Calculated properties

crystal; symmetry; case; functional; result; experimental value
hexagonal HfN2Nb; P6_3/mmc, #194; -; PBEsol; formation energy per atom -1.51 eV per atom; -
trigonal Ga3In4Se3; P-3, #147; no spin; r2SCAN+rVV10; theoretical energy band gap 0.00 eV; -
CuAl2Se3Br2; P-3m1; element: Se; r2SCAN, with a core hole; "mean Se 3d5/2 BE (with core hole) 55.01 eV; largest Se 3d5/2 core-level shift between any two sites 3.11 eV"; -
CaIn5Sn2; P4/mmm; -; linear response in PBEsol; electron-phonon coupling constant 1.10; -
monoclinic GePb2S4Sn; Cm, #8; -; r2SCAN; formation energy per atom -0.52 eV per atom; -
orthorhombic N2NaNb; Pnma, #62; -; r2SCAN+rVV10; net magnetic moment μ 0.00 Bohr magnetons per atom; -
tetragonal Br3K7O2; I4/mmm, #139; -; vdW-DF-cx; formation energy per atom -1.48 eV per atom; -
cubic MoTc; Pm-3m, #221; -; r2SCAN; "ρ 10.73 g cm⁻³; cohesive energy 5.87 eV per atom; DOS at E_F 1.087 per eV per atom"; -
orthorhombic BaCdLi7; Amm2, #38; -; r2SCAN; net magnetic moment μ 0.00 Bohr magnetons per atom; -
Ti2NbH2; I4/mmm; -; isotropic Eliashberg theory in PBEsol; isotropic Eliashberg T_c 10.3 K; -
LiAlS2; P2/m; -; r2SCAN; volume 19.0 A^3/atom; -
cubic PaSi3; Fm-3m, #225; no spin; r2SCAN; formation energy per atom -0.34 eV per atom; -
LiPdCuGe; F-43m; -; anisotropic Eliashberg theory in r2SCAN; superconducting transition temperature from anisotropic Eliashberg theory with the r2SCAN functional 3.1 K; -
monoclinic Sb2Se2Te; Pm, #6; -; rev-vdW-DF2; formation energy per atom -0.20 eV per atom; -
WO3; P4/nmm; -; r2SCAN+rVV10; volume 13.8 A^3/atom; volume = 13.83 Å³/atom (diffraction)
K2NiSe2; Immm; -; DD-r2SCANH with spin-orbit coupling; DD-r2SCANH minimum direct gap minus fundamental gap 0.57 eV; -
tetragonal Cs2K8O20U5; I4/mmm, #139; -; r2SCAN+rVV10; net magnetic moment μ 0.00 Bohr magnetons per atom; -
LuYBi2; R-3m; -; PBEsol; resistivity of a square wire of width 8 nm at 300 K 81.7 uOhm cm; -
monoclinic F2HgO2Pb2; C2/m, #12; -; rev-vdW-DF2; net magnetic moment μ 0.00 Bohr magnetons per atom; -
hexagonal B2Na3Nb3O12; P-62m, #189; -; r2SCAN; volume 12.7 A^3/atom; -
cubic CuIrMgSn; F-43m, #216; -; r2SCAN+rVV10, from the optical spectrum; plasma frequency ω_p of the free electrons 6.84 eV; -
monoclinic Br6Cu2Zr; Cm, #8; -; r2SCAN+rVV10 with independent particles and HSE06's gap; "high-frequency dielectric constant ε_∞ in the independent-particle approximation 4.67; V-number 9.1; polarization anisotropy of the absorption onset 0.09 eV; photovoltaic efficiency limit for an absorber thickness of 500 nm 3.8 %; absorption coefficient at 589 nm 0.00 per μm"; -
beta-dialuminium titanium pentaoxide; -; -; r2SCAN+rVV10; formation energy per atom -3.34 eV per atom; formation enthalpy = -2607 kJ/mol, or -3.3775 eV/atom (298 K)
Ca5Sb2As6; C2/m; -; r2SCAN; formation energy per atom -0.97 eV per atom; -
hexagonal NaPSn; P6_3mc, #186; -; vdW-DF3-opt2; net magnetic moment μ 0.00 Bohr magnetons per atom; -
rhombohedral Al4LiNi2; R-3m, #166; -; r2SCAN; net magnetic moment μ 0.00 Bohr magnetons per atom; -
orthorhombic C2N2Ni; Fmm2, #42; -; r2SCAN; formation energy per atom 0.29 eV per atom; C2N2Ni (phase not stated): formation enthalpy = 30.5 kcal/mol (298 K, precipitated)
rhombohedral F6Hg2Si; R3m, #160; -; r2SCAN; "ρ 5.25 g cm⁻³; energy relative to competing phases 63 meV per atom; cohesive energy 3.66 eV per atom"; -
tetragonal COSc2; P4/mmm, #123; -; phonons alone in PBEsol, at 300 K; electron MFP at 300 K 24.9 nm; -
orthorhombic H2Li2Pt; Immm, #71; -; r2SCAN; net magnetic moment μ 0.00 Bohr magnetons per atom; -
rhombohedral K3O6Pb4Tl; R3, #146; -; r2SCAN; volume 21.9 A^3/atom; -
monoclinic K3SSbSe3; Cc, #9; -; HSE06; theoretical minimum direct energy gap 2.53 eV; -